Computed values

GFN1-xTB (tight binding) gives SnGe (space group F-43m) an energy per atom referenced to the Imm2 structure of -29.30 meV per atom.
PBE+D3(BJ) gives W3MoS4Se4 (space group Pmm2) (+2% (010) biaxial strain) a lattice parameter a of 3.277 Å, a lattice parameter b of 12.37 Å, a cell parameter along the c axis of 5.677 Å, a density of 7.876 g/cm³, a mean nearest-neighbour (NN) spacing of 2.483 Å and a min. W–1NN distance of 2.435 Å.
DFT-PBE gives WMoS2Se2 (space group P-6m2) an electron effective mass m* of 0.63 m_e.
MACE-MPA-0 (machine-learned potential) gives Ga3AlO6 (space group Cm) (-2.4% (100) biaxial strain) a strain energy Es of 9.625 meV per atom and a mean biaxial stress (tension positive) of -6.157 GPa.
GW (G0W0@PBE) gives wurtzite BP (space group P63mc) (-3% uniaxial strain along [11-20]) a computed Eg of 1.36 eV. Experiment gives unstrained BP (adamantine, F-43m) a band gap of 2.0 eV (300 K).
MACE-MPA-0 (machine-learned potential) predicts that Ta4Al3C6 (space group P6_3/mmc) has a softest optical mode frequency at q = 0 (negative if unstable) of 29.43 1/cm.
DFT (LDA) gives WHfS3Te (space group P3m1) (on the lattice of WMoS3Te) a near-Fermi-level density of states (DOS, window half-width ≈ 0.2 eV) of 0.604 states/eV per atom.
DFT-PBE gives Cs2LiGaI6 (space group P4/mmm) a ΔEf of -1.11 eV per atom.
DFT-r2SCAN predicts that GeSi7C8 (space group Cm) (lattice fixed to that of SnSi7C8) (remark: doubtful) has an electron effective mass m* of 0.35 m_e.
DFT-r2SCAN predicts that HfZr2TiO8 (space group I-42m) (remark: without LO-TO splitting) has an ω_max(Γ) of 751 1/cm.
DFT-PBE predicts that Pb5S2Se3 (space group R-3m) (+1.5% axial strain in the [11-20] direction) (remark: doubtful) has an electron effective mass m* of 0.14 m_e.
MACE-MPA-0 (machine-learned potential) predicts that Co4Ag5Sn3 (space group P3m1) has a single-crystal elastic constant C44 of 14.81 GPa.
DFT-PBE gives TaVO5 (space group I4mm) a ΔEf of -2.42 eV per atom.
DFT-PBE predicts that 3C-GaP has an arithmetic mean of the Voigt and Reuss shear moduli of 51.28 GPa, a VRH-averaged elastic modulus E of 125.2 GPa, a single-crystal elastic constant C11 of 123.1 GPa, a single-crystal elastic constant C12 of 50.49 GPa and a single-crystal elastic constant C44 of 64.64 GPa. Experimentally, GaP (F-43m) has a shear modulus of 55.3 GPa (isotropic average of measured elastic constants), a Young's modulus of 142 GPa, a C11 of 141.2 GPa (cubic ZnS structure), a C12 of 62.5 GPa (cubic, single crystal) and a C44 of 71.6 GPa (zincblende).
DFT-PBE predicts that BaMgTa2N4 (space group I-4m2) has an atomic volume of 13.5 Å3/atom.
DFT-r2SCAN predicts that HfMo3N4 (space group P-3m1) has an atomic volume of 10.4 Å3/atom.